Computed values

At the DFT (r2SCAN) level, HfCr$_{3}$N$_{4}$ (space group Pm-3m) (remark: not the ground state) shows a volume per atom of 10 Å^3/atom. At the PET-OMAD-S (machine-learned potential) level, SnSi$_{3}$ (space group R3m) (+1.5% uniaxial strain along [11-20], other dimensions held) (remark: without LO-TO splitting) shows an ω$_{max}$(Γ) of 447 cm-1. According to DFT-PBE, RhCuAl$_{2}$ (space group P4mm) (+2% biaxial strain in the (001) plane) has a lattice parameter a of 3.325 Å, a unit-cell parameter c of 5.200 Å, a crystal density of 6.367 g/cm³, a mean nearest-neighbour (NN) spacing of 2.567 Å, a shortest Cu nearest-neighbour distance of 2.568 Å and a first-shell Cu bond distance (max.) of 2.817 Å. According to PBE0@PBE, α-cadmium sulfate (-1.5% biaxial strain in the (001) plane) has a computed band-gap energy of 5.8 eV. At the GLLB-SC level, GeSi$_{7}$C$_{8}$ (space group P3m1) shows a hole effective mass m$_{h}$* harmonically averaged over directions of 0.712 m_0. At the DFT-PBEsol level, Au3Cu (space group Pm-3m) shows a Poisson's ratio from the Hill-averaged bulk and shear moduli of 0.401, a longitudinal sound velocity v$_{l}$ (polycrystalline) of 3.587 km/s, a transverse sound velocity v$_{t}$ of the polycrystalline aggregate of 1.459 km/s and an elastic-constant Debye temperature T$_{D}$ of 195.3 K. According to DFT-PBEsol, NaYSi2O6 (space group P4/mmm) has a formation energy per atom of -2.9 eV per atom. According to LAK, TiPt2CoSi4 (space group Pm) has a volume per atom of 15 Å^3/atom. According to DFT-PBEsol, PbCaSb$_{4}$O$_{12}$ (space group P-31m) has a formation energy per atom of -1.7 eV per atom. At the WC level, KBiTe$_{2}$ (space group R-3m) (-0.8% biaxial strain in the (0001) plane) shows a CBM effective mass of 0.14 m_0. According to DFT-PBEsol, In$_{2}$VCS (space group P-6m2) has an electronic density of states near the Fermi level (within about 0.2 eV) of 0.646 states/eV per atom, a spin polarization around the Fermi energy of 34.63 % and a largest atomic spin magnetic moment of 0.438 μ_B. According to DFT-PBE, rutile-type silica has a volume per atom of 8 Å^3/atom. Experiment gives it a volume of 7.77 Å³/atom (300 K, diffraction). According to PBE+U, V$_{3}$Cu$_{3}$AlO$_{8}$ (space group C2/m) has a largest atomic spin magnetic moment of 2.020 μ_B. At the optB86b-vdW level, ScGe2GaTe5 (space group P3m1) shows a total density of states (TDOS) at E$_{F}$ of 0.434 states/eV per atom. At the PBE+D3(BJ) level, copper sulfate (space group F-43m) shows a total magnetic moment per atom of 0.2 μ_B/atom. At the PET-MAD-S 1.6 (machine-learned potential) level, YSc2In2N5 (space group R3m) (+3% biaxial strain in the (0001) plane, other dimensions held) shows a strain energy of 30.20 meV atom⁻¹ and an average in-plane normal stress (+ tensile, − compressive) of 12.24 GPa. According to PET-OMat-S (machine-learned potential), NbRuCo2 (space group P4/mmm) has a G$_{H}$ of 114.4 GPa, a Young's modulus E in the Hill approximation of 293.3 GPa, an elastic stiffness coefficient c$_{11}$ of 324.1 GPa, an elastic stiffness coefficient c$_{12}$ of 202.1 GPa, an elastic stiffness coefficient c$_{13}$ of 160.2 GPa and an elastic stiffness coefficient c$_{33}$ of 327.2 GPa. At the MACE-MPA-0 (machine-learned potential) level, BaCdPF (space group P4/nmm) (+1.5% biaxial strain in the (001) plane) shows a volume per atom of 24 Å^3/atom. According to PET-OMat-S (machine-learned potential), calcium cyanamide (space group R-3m) has a volume per atom of 15 Å^3/atom. In experiments on it, the volume is 14.54 Å³/atom (diffraction). According to PET-OMAD-S (machine-learned potential), Cd$_{3}$B$_{2}$Pb$_{3}$C$_{2}$ (space group P-6m2) (at 16 GPa) has a volume per atom of 16 Å^3/atom. At the DFT-PBEsol level, IrAg (space group Cmmm) (on the lattice of CoAg) shows a mean nearest-neighbour (NN) spacing of 2.609 Å and an average distance from the Ir site to its 10 nearest neighbors of 2.662 Å. According to PET-OMat-S (machine-learned potential), V$_{3}$O$_{4}$ (space group Fd-3m) (remark: not the ground state) has a volume per atom of 12 Å^3/atom. At the PBE+D3 level, Ga$_{3}$AlP$_{3}$As (space group Cm) (+3% biaxial strain in the (001) plane, other dimensions held) shows a hole effective mass m$_{h}$* harmonically averaged over directions of 0.174 m_0, a strain energy of 20.61 meV atom⁻¹ and an average in-plane normal stress (+ tensile, − compressive) of 4.851 GPa. At the DFT-PBEsol level, MgHg$_{3}$Se$_{4}$ (space group Pm) shows a crystal density of 6.909 g/cm³, a mean nearest-neighbour (NN) spacing of 2.620 Å, a lattice parameter a of 7.036 Å, a cell parameter along the b axis of 4.326 Å, a unit-cell parameter c of 7.437 Å and a lattice parameter β (conventional cell) of 90.02 °. At the DFT-PBEsol level, Ba$_{2}$ZrTiO$_{6}$ (space group P4/mmm) (+3% biaxial strain in the (001) plane, other dimensions held) (remark: doubtful) shows a CBM effective mass of 0.72 m_0. At the DFT-PBEsol level, In$_{5}$ScN$_{6}$ (space group R3) (on the lattice of In5AlN6) shows a CBM effective mass of 0.12 m_0. According to SevenNet-l3i5+D3(BJ) (machine-learned potential), wurtzite zinc oxide (remark: without LO-TO splitting) has an ω$_{max}$(Γ) of 527 cm-1. Experimentally, it has a highest zone-centre phonon of 552 cm⁻¹ (the silent B1 mode, at 10 K, by inelastic neutron scattering, on a single crystal). At the PET-OMat-S+D3(BJ) (machine-learned potential) level, BaTiO3 (space group Amm2) (+1.5% biaxial strain in the (010) plane) shows a strain energy of 5.282 meV atom⁻¹ and an average in-plane normal stress (+ tensile, − compressive) of 4.123 GPa. At the DFT-PBE level, GaAlN2 (space group R3m) (+3% biaxial strain in the (0001) plane) (remark: without LO-TO splitting) shows an ω$_{max}$(Γ) of 675 cm-1. At the GLLB-SC level, SrAgOF (space group P4/nmm) (at 4 GPa) shows a computed band-gap energy of 1.6 eV. At the DFT (LDA) level, Al$_{4}$TeSe$_{2}$S (space group P3m1) (+0.8% uniaxial strain along [1-100]) shows a hole effective mass m$_{h}$* harmonically averaged over directions of 0.307 m_0. According to DFT (LDA), YFe$_{5}$ (space group P6/mmm) has a formation energy per atom of -0.1 eV per atom.